## Sr3VIr2O9 in P63/mmc
PBE+U results
volume: 12.8 Å3/atom

## SnPbCs2Br6 in P4/mmm, #123
MACE-MPA-0 (machine-learned potential) results
volume: 42.2 Å3/atom

## tausonite (TiSrO3), -1.5% [111] uniaxial strain
SevenNet-l3i5 (machine-learned potential) results
volume: 12.2 Å3/atom
lab value: unstrained TiSrO3 (Pm-3m): volume = 11.91 Å³/atom (diffraction)

## tetragonal scheelite VBiO4 in I4_1/a, #88
PBE+U results
volume: 13.2 Å3/atom
lab value: VBiO4 (Pbcn): volume = 13.46 Å³/atom (diffraction)

## PdPtSe2S2 in P2_1/c, #14, (001)-plane biaxial strain: +0.8%
PBEsol results
volume: 21.2 Å3/atom

## ordered In0.6Ga0.4P0.8As0.2 in Imm2, #44
PET-OMat-S (machine-learned potential) results
volume: 24.7 Å3/atom

## VTiO3 in R3c, #161, (10-10)-plane biaxial strain: +2%
PET-OMat-S+D3(BJ) (machine-learned potential) results
volume: 10.9 Å3/atom

## TiHfSr3O7 in I4mm, #107, +2.4% [100] uniaxial strain
PET-OMAD-S (machine-learned potential) results
volume: 13.8 Å3/atom